Calculations on NaPbMnH$_6$ (space group F-43m) with PBEsol+SOC yield a D(E) averaged from about 0.2 eV below to about 0.2 eV above E$_F$ of 0.364 states/eV per atom, a highest spin moment of any atom of 2.127 μ_B and a highest atom-resolved orbital moment m$_L$ in absolute value of 0.027 μ_B.
With SCAN, we obtain for Ti3CoNi2Si3 (space group P3m1) a D(E) averaged from about 0.2 eV below to about 0.2 eV above E$_F$ of 0.498 states/eV per atom.
With DFT (PBEsol), we obtain for TaRhCoZn (space group F-43m) a D(E) averaged from about 0.2 eV below to about 0.2 eV above E$_F$ of 0.729 states/eV per atom, a mean Fermi speed of 2.656 10⁵ m/s, a spin polarisation in the vicinity of the Fermi level of 21.21 %, a highest spin moment of any atom of 0.501 μ_B, a MAE per atom (> 0 for easy axis) of 0.000 meV/atom and a magnetocrystalline anisotropy energy per unit volume (positive values favor an easy axis) of 0.000 MJ/m³.
With r2SCAN+rVV10, we obtain for SrMnInP (space group P4/nmm) a D(E) averaged from about 0.2 eV below to about 0.2 eV above E$_F$ of 0.558 states/eV per atom, a spin polarisation in the vicinity of the Fermi level of -27.64 % and a highest spin moment of any atom of 3.989 μ_B.
Calculations on CaReSb2 (space group P4/nmm, #129) (using the CaMnSb2 cell parameters) with LAK yield a D(E) averaged from about 0.2 eV below to about 0.2 eV above E$_F$ of 0.571 states/eV per atom.
Calculations on PtPd$_3$Ge$_4$ (space group Pm) (+3.38% shear deformation between [100] and [010]) with DFT-LDA yield a D(E) averaged from about 0.2 eV below to about 0.2 eV above E$_F$ of 0.274 states/eV per atom.
With DFT (r2SCAN), we obtain for Ti2CSn (space group Ama2) a D(E) averaged from about 0.2 eV below to about 0.2 eV above E$_F$ of 0.773 states/eV per atom.
Calculations on Li$_4$FeN$_2$ (space group Immm) with hybrid DFT (HSE06) (remark: doubtful: this method may have relaxed the cell to another structure than the given one) yield a D(E) averaged from about 0.2 eV below to about 0.2 eV above E$_F$ of 0.132 states/eV per atom, a spin polarisation in the vicinity of the Fermi level of 50.80 % and a highest spin moment of any atom of 2.269 μ_B.
With DFT-LDA, we obtain for HfSn2Te6 (space group C2/m) (remark: doubtful) a D(E) averaged from about 0.2 eV below to about 0.2 eV above E$_F$ of 0.535 states/eV per atom.
With DFT (PBEsol), we obtain for Mo$_4$Fe (space group I4/m) a D(E) averaged from about 0.2 eV below to about 0.2 eV above E$_F$ of 0.797 states/eV per atom, a spin polarisation in the vicinity of the Fermi level of 17.46 % and a highest spin moment of any atom of 2.229 μ_B.
With hybrid DFT (HSE06), we obtain for Ni$_2$Ir$_4$GaAl (space group P4/mmm) a D(E) averaged from about 0.2 eV below to about 0.2 eV above E$_F$ of 0.183 states/eV per atom, a spin polarisation in the vicinity of the Fermi level of 9.52 % and a highest spin moment of any atom of 1.408 μ_B.
Calculations on CoFe (space group C2/m) with DFT (PBEsol) yield a D(E) averaged from about 0.2 eV below to about 0.2 eV above E$_F$ of 1.764 states/eV per atom, a mean Fermi speed of 2.281 10⁵ m/s, a spin polarisation in the vicinity of the Fermi level of 19.96 % and a highest spin moment of any atom of 0.397 μ_B. When CoFe (ordered CsCl type, Pm-3m) is measured, the ordered moment is 3.05 μB (for Fe, approximate).
With WC, we obtain for Ti$_2$NbVSi$_4$ (space group Pmmm) a D(E) averaged from about 0.2 eV below to about 0.2 eV above E$_F$ of 0.564 states/eV per atom.
Calculations on PtV$_2$S$_2$Se$_4$ (space group C2/m) with DFT (r2SCAN) yield a D(E) averaged from about 0.2 eV below to about 0.2 eV above E$_F$ of 0.229 states/eV per atom.
With SCAN+rVV10, we obtain for NiCu6 (space group R-3m) a D(E) averaged from about 0.2 eV below to about 0.2 eV above E$_F$ of 0.366 states/eV per atom.
Calculations on RhNiCu$_3$Al$_5$ (space group P4mm) ((100) biaxial strain, ε = -1%) with HSEsol yield a D(E) averaged from about 0.2 eV below to about 0.2 eV above E$_F$ of 0.206 states/eV per atom, an energy difference ΔE with respect to the unstrained lattice of 0.185 meV/atom and a mean in-plane stress (negative in compression) of -1.196 GPa.
Calculations on VMnAl2 (space group P4/mmm) (-3% biaxial strain in the (001) plane) with PBEsol+SOC yield a D(E) averaged from about 0.2 eV below to about 0.2 eV above E$_F$ of 0.702 states/eV per atom, a highest spin moment of any atom of 2.364 μ_B and a highest atom-resolved orbital moment m$_L$ in absolute value of 0.018 μ_B.
Calculations on Fe3Pt2Pd3 (space group P-4m2) with DFT (r2SCAN) yield a D(E) averaged from about 0.2 eV below to about 0.2 eV above E$_F$ of 0.707 states/eV per atom, a spin polarisation in the vicinity of the Fermi level of -55.84 % and a highest spin moment of any atom of 3.321 μ_B.
Calculations on B2 TiPd with r2SCAN-L yield a D(E) averaged from about 0.2 eV below to about 0.2 eV above E$_F$ of 1.620 states/eV per atom and a mean Fermi speed of 3.384 10⁵ m/s.
With DFT (PBEsol), we obtain for D019 Fe$_3$Ga (space group P6$_3$/mmc) (-1% axial strain in the [0001] direction) a D(E) averaged from about 0.2 eV below to about 0.2 eV above E$_F$ of 0.774 states/eV per atom, a spin polarisation in the vicinity of the Fermi level of 15.15 %, a highest spin moment of any atom of 2.110 μ_B, a MAE per atom (> 0 for easy axis) of -0.163 meV/atom, a magnetocrystalline anisotropy energy per unit volume (positive values favor an easy axis) of -2.278 MJ/m³ and a M$_{orb}$ for the most magnetic atomic species of 0.049 μ_B. As measured, unstrained Fe3Ga (Fm-3m) has an ordered moment of 2.5 μB (for Fe).
With SCAN, we obtain for TiIr$_3$SiGe (space group P-6m2) (in the TiNi$_3$SiGe lattice) a D(E) averaged from about 0.2 eV below to about 0.2 eV above E$_F$ of 0.761 states/eV per atom.
Calculations on MnPd$_2$Li (space group Fm-3m) with PBEsol+SOC yield a D(E) averaged from about 0.2 eV below to about 0.2 eV above E$_F$ of 0.298 states/eV per atom, a highest spin moment of any atom of 3.804 μ_B and a highest atom-resolved orbital moment m$_L$ in absolute value of 0.017 μ_B.
Calculations on PdNiSi$_2$ (space group P2$_1$/m) (at p = 6 GPa) with DFT (PBEsol) yield a D(E) averaged from about 0.2 eV below to about 0.2 eV above E$_F$ of 0.298 states/eV per atom.
Calculations on TaRhNi$_4$ (space group F-43m) with hybrid DFT (HSE06) yield a D(E) averaged from about 0.2 eV below to about 0.2 eV above E$_F$ of 0.614 states/eV per atom, a Hill-averaged shear modulus G$_H$ of 112.3 GPa, a modulus of elasticity (Hill average) of 294.1 GPa, a c$_{11}$ of 409.1 GPa, a c$_{12}$ of 180.9 GPa and a c$_{44}$ of 111.2 GPa.